DFT results

We ran HSE06 on tetragonal perovskite KNbO3 (+1% biaxial strain in the (110) plane) and found that its calculated direct band gap is 3.823 eV, its strain-induced change in total energy is 1.542 meV atom⁻¹ and its average in-plane stress (σxx + σyy)/2 (tensile > 0) is 2.190 GPa.
We ran DD-r2SCANH on C3H6N6O5 (P21/c) (at 1.5 GPa) and found that its calculated direct band gap is 4.715 eV.
When ordered W0.5Mo0.5Se0.75Te1.25 (Cm, No. 8) is calculated with r²SCAN, the calculated direct band gap is 1.075 eV.
We ran GLLB-SC on SrAsP2 (P-1, No. 2) (on the lattice of BaAsP2) and found that its calculated direct band gap is 1.905 eV.
We ran HSE06 on Mn2RuC6As6 (P-31m, No. 162) (remark: not the ground state) and found that its calculated direct band gap is 1.155 eV and its maximum atom-resolved spin moment is 4.302 μ_B.
We ran r²SCAN on Sc4In2GaN7 (I4mm) (+0.8% uniaxial strain along [001]) and found that its calculated direct band gap is 0.735 eV.
When Ge6SSe4Te (P3m1, No. 156) is calculated with HSE06, the calculated direct band gap is 0.908 eV.
We ran HSE06 on In2Al4AsPSb4 (Cm, No. 8) and found that its calculated direct band gap is 0.344 eV.
We ran HSE06 on ordered Ba0.5Ca0.5Al2Se2Te2 (C222, No. 21) and found that its calculated direct band gap is 3.309 eV.
When skippenite (Bi2Se2Te) (R-3m, No. 166) is calculated with optB88-vdW, the calculated direct band gap is 0.794 eV. Experimentally, Bi2Se2Te (alloy, R-3m) has a band gap of 0.25 eV (ARPES at 10-80 K).
We ran rev-vdW-DF2 on ordered In0.25Ga0.75P (P3m1, No. 156) (-3% biaxial strain in the (10-10) plane) and found that its calculated direct band gap is 0.490 eV.
When C4S6 (P21/c, No. 14) (-3% biaxial strain in the (010) plane) is calculated with HSE06+D3, the calculated direct band gap is 2.538 eV, the strain-induced change in total energy is 1.001 meV atom⁻¹ and the average in-plane stress (σxx + σyy)/2 (tensile > 0) is -0.237 GPa.